First-principles data

1. Sc2MoAl2Ga (C2/m): PET-OMAD-S (machine-learned potential) atomic volume 17.5 Å3/atom
2. Ga3B2As4Sb (Cm): DFT (r2SCAN) atomic volume 19.8 Å3/atom
3. GeB2ZrS3O3 (P1): hybrid DFT (HSE06) atomic volume 17.7 Å3/atom
4. cubic antiperovskite Ba3SnO: DFT (PBEsol) atomic volume 31.3 Å3/atom [expt.: volume = 32.34 Å³/atom (diffraction)]
5. NaAg4Cl5 (I4/mmm), +1.5% uniaxial strain along [001]: GFN1-xTB (tight binding) atomic volume 21.4 Å3/atom
6. fluorite calcium difluoride, +2% biaxial strain in the (110) plane: DFT (LDA) atomic volume 13.2 Å3/atom [expt.: unstrained CaF2 (Fm-3m): volume = 13.50 Å³/atom (100 K, diffraction)]
7. Au3Ag (Pmm2), at 4.5 GPa: vdW-DF-cx atomic volume 16.6 Å3/atom
8. In2Al2PSb3 (P3m1): DFT (LDA) atomic volume 28.6 Å3/atom
9. LaRu2Zn2C (P4/mmm): hybrid DFT (HSE06) atomic volume 15.7 Å3/atom
10. Zr8Fe3Ni (P422): EAM (force field) (remark: doubtful: it relaxed to a cell whose proportions differ from the given one's by over 8%) atomic volume 18.0 Å3/atom
11. KLaSe2 (R-3m): HISS atomic volume 32.4 Å3/atom
12. Cd3Hg2SeTe4 (R3m): SevenNet-0 (machine-learned potential) atomic volume 35.4 Å3/atom
13. Zr3RhAl3Sn2 (P-62m): DFT (LDA) atomic volume 18.7 Å3/atom
14. Ga4Al3Sb7 (R3m): PET-OMAD-S (machine-learned potential) atomic volume 28.8 Å3/atom
15. RuCuAl2 (Cmmm): r2SCAN+rVV10 atomic volume 13.0 Å3/atom
16. Zn3Ga2Se6 (R3), -1% uniaxial strain along [0001]: DFT (LDA) atomic volume 22.3 Å3/atom
17. MgYZn2Al (I-4m2): OFR2 atomic volume 19.1 Å3/atom
18. niobium(II) oxide (NbO) (Pm-3m), at 7.5 GPa: DFT (r2SCAN) atomic volume 12.2 Å3/atom [expt.: NbO (Pm-3m) at ambient pressure: volume = 12.44 Å³/atom (diffraction)]
19. YPd2Al (P63/mmc), at 6 GPa: optB86b-vdW atomic volume 17.7 Å3/atom
20. BiSbSTe2 (Cm), +2% uniaxial strain along [010]: PET-OMAD-S+D3(BJ) (machine-learned potential) atomic volume 28.1 Å3/atom
21. Hf4PtS6Se4 (P3m1): rVV10 atomic volume 23.3 Å3/atom
22. Ba3SrNb2O9 (P-3m1): SevenNet-0+D3(BJ) (machine-learned potential) atomic volume 16.0 Å3/atom [expt.: Ba3SrNb2O9 (P63/mmc): volume = 16.33 Å³/atom (diffraction)]
23. LaSc2In2N5 (Imm2): DFT (PBEsol) atomic volume 13.1 Å3/atom
24. Cs2SnBr2Cl2I2 (Fmmm): r2SCAN+D3(BJ)-ATM+SOC atomic volume 37.4 Å3/atom